Computed values

When Rb2TeCl4I2 in I4/m (fixed Cs2TeCl4I2 cell) is calculated with DD-r2SCANH, the calculated smallest direct gap is 3.593 eV.
We ran HSE06 on Zn3Cd2MgTe6 in P3m1 and found that its calculated smallest direct gap is 1.776 eV.
Measurements on Mg0.25Zn0.75O (alloy, wurtzite, P63mc) find a band gap of 3.8 eV (film, 300 K, optical absorption). We ran r2SCAN on MgZn3O4 in Cmmm (-2.4% uniaxial strain along [100]) and found that its calculated smallest direct gap is 2.041 eV.
We ran rev-vdW-DF2 on NbS2F2 in P-1 (at 2 GPa) and found that its calculated smallest direct gap is 1.506 eV.
When Sc2GaAlN4 in C2/m is calculated with HSE06, the calculated smallest direct gap is 2.804 eV.
We ran HISS on Ge5S2Se2Te in R3m and found that its calculated smallest direct gap is 1.183 eV and its direction-averaged hole mass m_h (harmonic mean) is 0.529 mₑ.
When unstrained SnO2 (rutile, P42/mnm) is measured, the band gap is 3.8 eV (powder, UV-vis-NIR diffuse reflectance). When rutile SnO2 (ε_biax = -0.75% in the (100) plane) is calculated with QSGW, the calculated smallest direct gap is 4.044 eV.
In the lab, Al0.5In0.5N (alloy, wurtzite, P63mc) shows an optical gap of 2.56 eV (film, sputtered on sapphire, degenerate n-type 10^20-10^21 cm-3, Burstein-Moss shifted). We ran GW (G0W0 from r2SCAN) on InAlN2 in P3m1 (-1% biaxial strain in the (11-20) plane) and found that its calculated smallest direct gap is 2.233 eV.
We ran HSE06+D3(BJ) on Bi2BaO4 in C2/m (ε_biax = +1.2% in the (100) plane) and found that its calculated smallest direct gap is 3.680 eV, its energy relative to the unstrained structure is 1.380 meV/atom and its mean biaxial stress (tension positive) is 0.996 GPa.
When B4P3N in Imm2 (+3% biaxial strain in the (010) plane, other dimensions held) is calculated with DD-RSH-CAM, the calculated smallest direct gap is 1.256 eV.
When BiAgNa2 in Cmcm is calculated with LDA, the calculated smallest direct gap is 0.522 eV.
We ran r2SCAN on WMoSe2Te2 in P3m1 and found that its calculated smallest direct gap is 1.187 eV.
We ran SCAN on Rb3AgI4 in Cmmm (on the lattice of Rb3InI4) and found that its calculated smallest direct gap is 3.067 eV.
When Zn4SSe2Te in R3m is calculated with AM05, the calculated smallest direct gap is 0.443 eV.
When Ca3SrTe2S2 in Cmmm (ε_biax = -1.5% in the (001) plane) is calculated with AK13, the calculated smallest direct gap is 2.974 eV.
When Cu2HfS3 in P21/m is calculated with HSE06, the calculated smallest direct gap is 1.435 eV.
When Al3YO6 in R3 ([0001] axis strained uniaxially by +1.5%) is calculated with BLYP, the calculated smallest direct gap is 5.013 eV.
We ran HSE06 on Sn3HgPb2Se6 in C2/m (ε = -3% along [010], all other strain components zero) and found that its calculated smallest direct gap is 0.643 eV.
When YO2 in Immm (fixed LaO2 cell) is calculated with HSE06, the calculated smallest direct gap is 4.673 eV.
We ran vdW-DF2 on Ca2SeTe in P4/mmm and found that its calculated smallest direct gap is 1.910 eV.
In the lab, unstrained GeBi2Te4 (R-3m) shows a band gap of 0.23 eV. We ran HSE06 on GeBi2Te4 in R-3m (-2.4% uniaxial strain along [1-100]) and found that its calculated smallest direct gap is 1.028 eV.
When Sr4GeSeI2 in P2/m (on the lattice of Sr4GeTeI2) is calculated with HSE06, the calculated smallest direct gap is 0.759 eV.
When PtBa2Se in R-3m is calculated with DD-RSH-CAM, the calculated smallest direct gap is 2.260 eV.
We ran HSE06 on TiNH in F-43m and found that its calculated smallest direct gap is 1.418 eV.
We ran HSE03 on ordered Sn0.125Si0.875 in I-42m (ε_biax = -3% in the (001) plane) and found that its calculated smallest direct gap is 1.105 eV.
When Ga0.25Al0.75N (alloy, wurtzite, P63mc) is measured, the band gap is 5.25 eV (film, 300 K, deep-UV photoluminescence). When ordered Ga0.25Al0.75N in P3m1 is calculated with HSEsol, the calculated smallest direct gap is 4.672 eV.
When BaTaBiO6 in P312 is calculated with HSE06, the calculated smallest direct gap is 3.103 eV, the Voigt–Reuss–Hill shear modulus is 34.64 GPa, the Hill Young's modulus E_H is 91.38 GPa, the C11 is 189.7 GPa, the C12 is 102.8 GPa and the C13 is 44.36 GPa.
When BSb in P42/mnm is calculated with HSE06, the calculated smallest direct gap is 1.336 eV.
When Sn2TiS3Se3 in R3 is calculated with MS-B86bl, the calculated smallest direct gap is 0.725 eV.
We ran HSE06 on AlGa2BP4 in Amm2 ([010] axis strained uniaxially by -1.5%) and found that its calculated smallest direct gap is 1.761 eV.
We ran r2SCAN on InTaF6 in R-3 and found that its calculated smallest direct gap is 4.104 eV.
When Cu2BaGeS3Se in P1 (ε_biax = +1% in the (100) plane) is calculated with PBEsol, the calculated smallest direct gap is 0.846 eV.